Experiment gives CdSe (F-43m) a Young's modulus of 53 GPa (film, on GaSb (211)B substrate, nanoindentation). Experiment gives CdSe (P63mc) a shear modulus of 15.3 GPa and a Poisson's ratio of 0.37. Within PBEsol, zinc-blende CdSe (space group F-43m) is found to have a shear modulus (Hill average) of 15.32 GPa, a Young's modulus (Hill average) of 41.84 GPa, an elastic constant C11 of 63.52 GPa, an elastic constant C12 of 46.17 GPa, an elastic constant C44 of 22.41 GPa and a Poisson's ratio (Hill average) of 0.366.
NbSiC2 (space group R3m) was studied in PET-OMAD-S (machine-learned potential), where its shear modulus (Hill average) equals 77.64 GPa, its Young's modulus (Hill average) equals 205.8 GPa, its elastic constant C11 equals 330.5 GPa, its elastic constant C12 equals 103.3 GPa, its elastic constant C13 equals 133.6 GPa and its elastic constant C33 equals 373.5 GPa.
zinc-blende SiGe (space group F-43m) was studied in GFN1-xTB (tight binding), where its shear modulus (Hill average) equals 39.15 GPa, its Young's modulus (Hill average) equals 100.3 GPa, its elastic constant C11 equals 114.4 GPa, its elastic constant C12 equals 57.34 GPa, its elastic constant C44 equals 48.39 GPa and its Poisson's ratio (Hill average) equals 0.281.
monoclinic NbAlN2Br2 (space group Pm) was studied in PBE+D3(BJ), where its shear modulus (Hill average) equals 23.14 GPa, its Young's modulus (Hill average) equals 61.03 GPa and its Poisson's ratio (Hill average) equals 0.319.
Within PET-OMAD-S (machine-learned potential), cubic VNb3 (space group Fm-3m) is found to have a shear modulus (Hill average) of 17.66 GPa, a Young's modulus (Hill average) of 50.96 GPa, a highest zone-centre vibration of the computed cell of 233.9 cm⁻¹, an energy of mixing from V and Nb in the Im-3m structure of 46.77 meV/atom, a Poisson's ratio (Hill average) of 0.443 and a longitudinal speed of sound in a polycrystal of 4.545 km/s.
Within PET-OMat-S (machine-learned potential), TaNbC2 (space group P-6m2) is found to have a shear modulus (Hill average) of 133.5 GPa, a Young's modulus (Hill average) of 346.6 GPa, an elastic constant C11 of 497.9 GPa, an elastic constant C12 of 154.2 GPa, an elastic constant C13 of 200.7 GPa and an elastic constant C33 of 468.2 GPa.
orthorhombic SnSiO4 (space group C2221) was studied in SevenNet-l3i5 (machine-learned potential), where its shear modulus (Hill average) equals 15.96 GPa, its Young's modulus (Hill average) equals 29.41 GPa, its highest zone-centre vibration of the computed cell equals 997.0 cm⁻¹, its Poisson's ratio (Hill average) equals -0.079, its longitudinal speed of sound in a polycrystal equals 2.987 km/s and its transverse speed of sound in a polycrystal equals 2.188 km/s.
In experiments on InAs (F-43m), the shear modulus is 28 GPa, the Young's modulus is 76 GPa (polycrystal), the C11 is 84.4 GPa (cubic), the C12 is 45.26 GPa, the C44 is 39.59 GPa (zinc blende, 300 K) and the Poisson's ratio is 0.3. InAs was studied in optB88-vdW (remark: doubtful: the k-mesh, or the interpolation on it, may be too coarse), where its shear modulus (Hill average) equals 18.36 GPa, its Young's modulus (Hill average) equals 48.88 GPa, its elastic constant C11 equals 65.27 GPa, its elastic constant C12 equals 39.84 GPa, its elastic constant C44 equals 23.49 GPa and its Poisson's ratio (Hill average) equals 0.331.
monoclinic Ti3Zr2HfN6 (space group C2/m) was studied in SevenNet-0 (machine-learned potential), where its shear modulus (Hill average) equals 114.4 GPa and its Young's modulus (Hill average) equals 301.6 GPa.
Pb2Sn2Se3S (space group I4/mmm) was studied in LDA, where its shear modulus (Hill average) equals 33.01 GPa, its Young's modulus (Hill average) equals 83.76 GPa, its highest zone-centre vibration of the computed cell equals 146.5 cm⁻¹, its Poisson's ratio (Hill average) equals 0.269, its longitudinal speed of sound in a polycrystal equals 3.771 km/s and its transverse speed of sound in a polycrystal equals 2.120 km/s.
Measurements on NbLiO3 (R3c) find a shear modulus of 68 GPa, a Young's modulus of 170 GPa, a C11 of 203 GPa (single crystal, constant field), a C12 of 53 GPa (single crystal), a C13 of 72 GPa and a C33 of 245 GPa (single crystal). Within AM05, ferroelectric NbLiO3 (space group R3c) is found to have a shear modulus (Hill average) of 62.96 GPa, a Young's modulus (Hill average) of 157.4 GPa, an elastic constant C11 of 189.9 GPa, an elastic constant C12 of 49.09 GPa, an elastic constant C13 of 62.63 GPa and an elastic constant C33 of 220.3 GPa.
Within LDA, CdSnPbCl6 (space group P312) is found to have a shear modulus (Hill average) of 10.02 GPa, a Young's modulus (Hill average) of 28.18 GPa, a highest zone-centre vibration of the computed cell of 276.4 cm⁻¹, an energy of mixing from CdSn2Cl6 and CdPb2Cl6 in the P-31m structure of -0.071 meV/atom, a Poisson's ratio (Hill average) of 0.407 and a longitudinal speed of sound in a polycrystal of 3.733 km/s.
Within PET-OMat-S (machine-learned potential), monoclinic CoIrSi2 (space group P21) is found to have a shear modulus (Hill average) of 80.06 GPa, a Young's modulus (Hill average) of 215.6 GPa, a Poisson's ratio (Hill average) of 0.346, a longitudinal speed of sound in a polycrystal of 5.732 km/s, a transverse speed of sound in a polycrystal of 2.780 km/s and an elastic Debye temperature of 402.7 K.
orthorhombic Cd3ZnTe2Se2 (space group Fmm2) was studied in PBE, where its shear modulus (Hill average) equals 16.09 GPa, its Young's modulus (Hill average) equals 42.79 GPa, its highest zone-centre vibration of the computed cell equals 177.3 cm⁻¹, its energy of mixing from Cd2TeSe and Zn2TeSe in the P-4m2 structure equals 3.965 meV/atom, its Poisson's ratio (Hill average) equals 0.330 and its longitudinal speed of sound in a polycrystal equals 3.416 km/s.
Cs6Cl5Br (space group Cmmm) was studied in PBEsol+D3(BJ), where its shear modulus (Hill average) equals 14.30 GPa and its Young's modulus (Hill average) equals 35.45 GPa.
Within PET-MAD-S 1.6+D3(BJ) (machine-learned potential), tetragonal Al2AgCuSe4 (space group I-4) is found to have a shear modulus (Hill average) of 21.65 GPa, a Young's modulus (Hill average) of 58.37 GPa, a highest zone-centre vibration of the computed cell of 368.1 cm⁻¹ and an energy of mixing from CuAlSe2 and AgAlSe2 in the I-42d structure of 9.253 meV/atom.
monoclinic Zn4Be2TeS2Se3 (space group Cm) was studied in PET-OMat-S (machine-learned potential), where its shear modulus (Hill average) equals 32.22 GPa, its Young's modulus (Hill average) equals 81.95 GPa, its highest zone-centre vibration of the computed cell equals 515.0 cm⁻¹, its energy of mixing from Be2Zn4S3Se3 and Be2Zn4Te3Se3 in the P1 structure equals 28.16 meV/atom, its Poisson's ratio (Hill average) equals 0.272 and its longitudinal speed of sound in a polycrystal equals 4.717 km/s.
monoclinic Ga2InSc3N6 (space group Cm) was studied in r2SCAN, where its shear modulus (Hill average) equals 115.3 GPa, its Young's modulus (Hill average) equals 292.4 GPa, its highest zone-centre vibration of the computed cell equals 676.4 cm⁻¹, its Poisson's ratio (Hill average) equals 0.268, its longitudinal speed of sound in a polycrystal equals 7.801 km/s and its transverse speed of sound in a polycrystal equals 4.389 km/s.
Al4P2AsSb (space group Pmm2) was studied in PET-MAD-S 1.6+D3(BJ) (machine-learned potential), where its shear modulus (Hill average) equals 39.06 GPa, its Young's modulus (Hill average) equals 98.61 GPa, its highest zone-centre vibration of the computed cell equals 406.9 cm⁻¹, its Poisson's ratio (Hill average) equals 0.262, its Vickers hardness (empirical estimate) equals 5.898 GPa and its longitudinal speed of sound in a polycrystal equals 6.030 km/s.
Within MACE-MPA-0 (machine-learned potential), orthorhombic Zn5S2Se2Te (space group Imm2) is found to have a shear modulus (Hill average) of 24.38 GPa, a Young's modulus (Hill average) of 63.87 GPa, a Poisson's ratio (Hill average) of 0.310, a longitudinal speed of sound in a polycrystal of 4.290 km/s, a transverse speed of sound in a polycrystal of 2.253 km/s and an elastic Debye temperature of 262.3 K.
MgScGaO4 (space group R3m) was studied in PBE, where its shear modulus (Hill average) equals 67.35 GPa, its Young's modulus (Hill average) equals 176.6 GPa, its elastic constant C11 equals 250.3 GPa, its elastic constant C12 equals 124.5 GPa and its elastic constant C13 equals 107.7 GPa.
Within MACE-MPA-0+D3(BJ) (machine-learned potential), monoclinic GaIn2Se2S (space group Cm) is found to have a shear modulus (Hill average) of 18.27 GPa and a Young's modulus (Hill average) of 45.64 GPa.
rhombohedral Fe3CrCo2O8 (space group R-3m) was studied in SevenNet-0 (machine-learned potential) (remark: not the ground state), where its shear modulus (Hill average) equals 47.15 GPa, its Young's modulus (Hill average) equals 125.7 GPa, its highest zone-centre vibration of the computed cell equals 626.7 cm⁻¹, its energy of mixing from CoFe2O4 and CoCr2O4 in the Fd-3m structure equals 6.898 meV/atom, its Poisson's ratio (Hill average) equals 0.333 and its longitudinal speed of sound in a polycrystal equals 6.160 km/s.
Al2GaBAs4 (space group P-42m) was studied in PET-MAD-S 1.6 (machine-learned potential), where its shear modulus (Hill average) equals 53.35 GPa, its Young's modulus (Hill average) equals 130.4 GPa, its highest zone-centre vibration of the computed cell equals 510.1 cm⁻¹, its energy of mixing from Al3GaAs4 and GaB3As4 in the P-43m structure equals 76.66 meV/atom, its Poisson's ratio (Hill average) equals 0.222 and its Vickers hardness (empirical estimate) equals 8.056 GPa.
Within SevenNet-l3i5+D3(BJ) (machine-learned potential), Sn3S2Se4 (space group P3m1) is found to have a shear modulus (Hill average) of 15.72 GPa, a Young's modulus (Hill average) of 40.12 GPa, an elastic constant C11 of 90.80 GPa, an elastic constant C12 of 36.42 GPa, an elastic constant C13 of 13.97 GPa and an elastic constant C33 of 24.37 GPa.
monoclinic CdZnBe2O4 (space group Pm) was studied in PBEsol, where its shear modulus (Hill average) equals 61.76 GPa, its Young's modulus (Hill average) equals 163.0 GPa, its highest zone-centre vibration of the computed cell equals 873.5 cm⁻¹ and its energy of mixing from BeZnO2 and BeCdO2 in the Pmn21 structure equals 38.38 meV/atom.
trigonal AlScP2 (space group P3m1) was studied in PET-OMat-S+D3(BJ) (machine-learned potential), where its shear modulus (Hill average) equals 12.42 GPa, its Young's modulus (Hill average) equals 35.27 GPa, its elastic constant C11 equals 96.29 GPa, its elastic constant C12 equals 54.91 GPa, its elastic constant C13 equals 62.33 GPa and its elastic constant C33 equals 108.9 GPa.
Within SevenNet-l3i5 (machine-learned potential), rhombohedral Zn3Cd2S3Te2 (space group R3m) is found to have a shear modulus (Hill average) of 16.04 GPa, a Young's modulus (Hill average) of 43.41 GPa, an elastic constant C11 of 67.40 GPa, an elastic constant C12 of 40.60 GPa, an elastic constant C13 of 34.53 GPa and an elastic constant C33 of 92.18 GPa.
Experimentally, NiCoFe (alloy, Fm-3m) has a shear modulus of 65 GPa (isotropic average from single-crystal sound velocities). Experimentally, NiCoFe (fcc, Fm-3m) has a Young's modulus of 162.3 GPa (tensile test). orthorhombic NiCoFe (space group Imm2) was studied in EAM (force field), where its shear modulus (Hill average) equals 53.85 GPa and its Young's modulus (Hill average) equals 144.8 GPa.
Sr4HfZrO8 (space group P2/m) was studied in SevenNet-l3i5 (machine-learned potential), where its shear modulus (Hill average) equals 55.42 GPa, its Young's modulus (Hill average) equals 142.5 GPa, its highest zone-centre vibration of the computed cell equals 598.3 cm⁻¹, its energy of mixing from Sr2HfO4 and Sr2ZrO4 in the Pbam structure equals 0.469 meV/atom, its Poisson's ratio (Hill average) equals 0.285 and its longitudinal speed of sound in a polycrystal equals 5.639 km/s.
tetragonal Cu2NiCo (space group I-4m2) was studied in SevenNet-0 (machine-learned potential), where its shear modulus (Hill average) equals 45.55 GPa, its Young's modulus (Hill average) equals 125.2 GPa, its elastic constant C11 equals 212.8 GPa, its elastic constant C12 equals 146.1 GPa, its elastic constant C13 equals 147.7 GPa and its elastic constant C33 equals 196.1 GPa.
Within PBEsol, ScAl3O6 (space group R3) is found to have a shear modulus (Hill average) of 119.7 GPa, a Young's modulus (Hill average) of 303.6 GPa, a highest zone-centre vibration of the computed cell of 707.7 cm⁻¹, an energy of mixing from Sc2O3 and Al2O3 in the R-3c structure of 40.04 meV/atom, a Poisson's ratio (Hill average) of 0.268 and a longitudinal speed of sound in a polycrystal of 9.730 km/s.